Calculated properties

- W-Rh-Cu-Ni compound W₂Rh₄CuNi (P4/nmm), periodic 2/2 multilayer: r²SCAN formation energy -0.17 eV atom⁻¹
- AgInS₂ (silver indium sulfide) (R3m): r²SCAN calculated band gap E_g 0.00 eV; vs experiment: AgInS2 (I-42d): band gap 1.87 eV (300 K)
- TiAuGeSi (P4/nmm): r²SCAN mass per unit volume 8.862 g/cm³, average nearest-neighbor distance 2.691 angstrom, a 3.809 angstrom, unit-cell parameter c 8.927 angstrom, average nearest-neighbor distance around Ti (CN = 12) 2.878 angstrom
- Y₅B (yttrium boride) (R3̄m): MACE-MPA-0 (machine-learned potential) G_VRH 19.75 GPa, VRH Young's modulus 50.90 GPa, C11 70.81 GPa, C12 29.19 GPa, C13 24.25 GPa, C33 64.78 GPa
- Sc2NiRuGa2 (Pmma), 1 + 1 superlattice: r2SCAN+rVV10 formation energy -0.64 eV atom⁻¹
- beta-Cr₂N (P3̄1m): r2SCAN+rVV10 cell volume per atom 9.4 Å³/atom; vs experiment: volume 9.97 Å³/atom (diffraction)
- NbS₂H, sheet, two monolayers in the same orientation, sulfur above hydrogen: TASK calculated band gap E_g 2.50 eV
- Ta-Ag-Au compound Ta₆AgAu (P4/mmm), periodic 2/2 multilayer: BEEF-vdW cell volume per atom 18.2 Å³/atom
- Ti-V-Cr compound Ti₁₀VCr (P6̄2m), periodic 1/1 multilayer: revTPSS D(E) averaged from about 0.4 eV below to about 0.4 eV above E_F 1.411 states/eV per atom, spin polarization near the Fermi level 12.06 %, maximum local spin moment 2.705 μ_B
- LiTaO2 (P63/mmc): r²SCAN mass per unit volume 9.612 g/cm³, average nearest-neighbor distance 2.114 angstrom, a 2.894 angstrom, unit-cell parameter c 10.47 angstrom, average nearest-neighbor distance around Ta (CN = 6) 2.141 angstrom
- ordered CaPb₂Te₁.₅Se₁.₅ (Pmmn), periodic 2/2 multilayer: HSE formation energy -1.00 eV atom⁻¹
- Y-Ru-Ni compound YRu₃Ni₂ (P6/mmm): GGA-PBEsol D(E) averaged from about 0.4 eV below to about 0.4 eV above E_F 1.132 states/eV per atom